{"formula": "CuGaSi2O6", "sg": "R32", "xc": "hybrid DFT (HSE06)", "wavenumber of the lowest-lying optical phonon at the Brillouin zone centre (negative if imaginary) [cm^-1]": -179.7}
{"formula": "LaCoH6", "sg": "R-3m", "case": "-1.5% biaxial strain in the (0001) plane", "xc": "DFT (LDA)", "ε(0)": 27}
{"formula": "BaScTe2F", "sg": "P4/mmm", "xc": "DFT (PBEsol)", "enthalpy of formation [eV per atom]": -2.1}
{"formula": "Ti2MoWGe4Si4", "sg": "C222", "xc": "LAK", "near-Fermi-level density of states (DOS, window half-width ≈ 0.4 eV) [states/eV per atom]": 0.316}
{"formula": "K2Cd2OSe2", "sg": "C2/m", "case": "+3% biaxial strain in the (010) plane", "xc": "DFT (PBEsol)", "remark": "without LO-TO splitting", "highest phonon wavenumber at q = 0 (without LO–TO splitting) [cm^-1]": 533}
{"formula": "Ta5Au", "sg": "C2/m", "xc": "HISS", "calculated Eg [eV]": 0.0}
{"formula": "Cs2Mg2SnTe4", "sg": "C2/m", "xc": "DFT (PBEsol)", "transverse acoustic velocity vT in polycrystalline form [km/s]": 1.601, "Debye temperature derived from elastic moduli [K]": 159.2}
{"formula": "CdPbF6", "sg": "R-3", "case": "+3% biaxial strain in the (0001) plane", "xc": "hybrid DFT (HSE06)", "remark": "doubtful: it relaxed to a cell whose proportions differ from the given one's by over 8%", "calculated Eg^dir [eV]": 4.146, "E_strain [meV per atom]": 1.106, "mean in-plane stress (negative in compression) [GPa]": 0.349}
{"formula": "RhNiSb", "sg": "P4/nmm", "xc": "DFT (r2SCAN)", "mean atomic volume [Å3/atom]": 15}
{"formula": "Rb4SnP2", "sg": "R-3m", "xc": "hybrid DFT (HSE06)", "wavenumber of the lowest-lying optical phonon at the Brillouin zone centre (negative if imaginary) [cm^-1]": -237.3}
{"formula": "BaCaAu2Ag2", "sg": "P-3m1", "case": "at 2 GPa", "xc": "hybrid DFT (HSE06)", "remark": "without LO-TO splitting", "highest phonon wavenumber at q = 0 (without LO–TO splitting) [cm^-1]": 180}
{"formula": "LaGeN2F", "sg": "Cmcm", "case": "-2.4% uniaxial strain along [100], other dimensions held", "xc": "hybrid DFT (HSE06)", "remark": "without LO-TO splitting", "highest phonon wavenumber at q = 0 (without LO–TO splitting) [cm^-1]": 998}
{"formula": "MgY2SnO6", "sg": "R-3", "xc": "DFT (PBEsol)", "wavenumber of the lowest-lying optical phonon at the Brillouin zone centre (negative if imaginary) [cm^-1]": 149.4, "mean electronic dielectric constant ε∞": 4.111, "n_avg (long-wavelength limit, mean over directions)": 2.028, "birefringence (ne − no)": -0.025}
{"formula": "Nb5V3Au4", "sg": "P1", "xc": "DFT (PBEsol)", "remark": "doubtful: the cell and its end members may not have kept one structure", "mixing energy relative to V2Au and Nb2Au in the C2/m structure [meV per atom]": 21.89}
{"formula": "ZnCd4SSe4", "sg": "Imm2", "case": "+4.5% shear strain between [100] and [010]", "xc": "DD-RSH-CAM", "calculated Eg^dir [eV]": 1.753}
{"formula": "Ag2InF5", "sg": "Immm", "xc": "DFT (PBEsol)", "electron effective mass m* [m₀]": 0.46}
{"formula": "TaIr2Ga", "sg": "P4/mmm", "xc": "DFT (PBEsol)", "cell length a [Å]": 2.881, "unit-cell edge length c [Å]": 7.056, "density ρ [g cm⁻³]": 18.00, "⟨dNN⟩ [Å]": 2.656}
{"formula": "CaHgF4", "sg": "P4/mmm", "case": "1 + 1 superlattice", "xc": "TASK", "calculated Eg [eV]": 4.3}
{"formula": "SnZrGe2O7", "sg": "C2", "xc": "MACE-MPA-0 (machine-learned potential)", "enthalpy of formation [eV per atom]": -2.2}
{"formula": "CsLiHfF6", "sg": "P312", "xc": "DFT (r2SCAN)", "calculated Eg^dir [eV]": 7.915}
{"formula": "ordered Ga0.625Sc0.375N", "sg": "P3m1", "xc": "GW (G₀W₀@r²SCAN)", "calculated Eg^dir [eV]": 3.430}
{"formula": "MoCo4Al3", "sg": "P4/mmm", "xc": "DFT (r2SCAN)", "density ρ [g cm⁻³]": 7.110, "⟨dNN⟩ [Å]": 2.497, "cell length a [Å]": 4.098, "unit-cell edge length c [Å]": 5.737, "average distance from the Co site to its 8 nearest neighbors [Å]": 2.501}
{"formula": "HfGe", "sg": "Fm-3m", "xc": "DFT (LDA)", "near-Fermi-level density of states (DOS, window half-width ≈ 0.4 eV) [states/eV per atom]": 0.270}
{"formula": "ZrSnS4", "sg": "P2/m", "xc": "r²SCAN+D3(BJ)", "mean atomic volume [Å3/atom]": 23}
{"formula": "GaAlSe3", "sg": "Cc", "xc": "DFT (PBEsol)", "electron effective mass m* [m₀]": 0.17}
{"formula": "NdFe2Si2", "sg": "I4/mmm", "xc": "DFT (PBEsol)", "density ρ [g cm⁻³]": 6.985, "⟨dNN⟩ [Å]": 2.420, "cell length a [Å]": 3.961, "unit-cell edge length c [Å]": 9.459, "average distance from the Nd site to its 18 nearest neighbors [Å]": 3.123}
{"formula": "CuC2N3", "sg": "Cmcm", "case": "+2% biaxial strain in the (010) plane", "expt.": "CuC2N3 (Cmcm): a = 3.563, b = 6.111, c = 15.259 Å (293 K, powder X-ray diffraction, on the paper's own axes)", "xc": "HSE06+D3", "cell length a [Å]": 3.649, "b [Å]": 6.103, "unit-cell edge length c [Å]": 15.94, "density ρ [g cm⁻³]": 2.425, "⟨dNN⟩ [Å]": 1.291, "shortest Cu–neighbor distance in the first coordination shell [Å]": 1.811}
{"formula": "LiMg2NS", "sg": "P4/mmm", "xc": "RPA@r²SCAN", "enthalpy of formation [eV per atom]": -1.2}
{"formula": "Ga4Al2AsP5", "sg": "Cm", "xc": "DFT (r2SCAN)", "mean atomic volume [Å3/atom]": 21}
{"formula": "Zn4OS3", "sg": "P-43m", "xc": "hybrid DFT (HSE06)", "calculated Eg [eV]": 2.3}
{"formula": "dolomite-type BaB2SnO6", "xc": "r²SCANh", "calculated Eg^dir [eV]": 5.837}
{"formula": "Ti4V2C3", "sg": "P31m", "xc": "DFT (PBEsol)", "near-Fermi-level density of states (DOS, window half-width ≈ 0.2 eV) [states/eV per atom]": 1.066}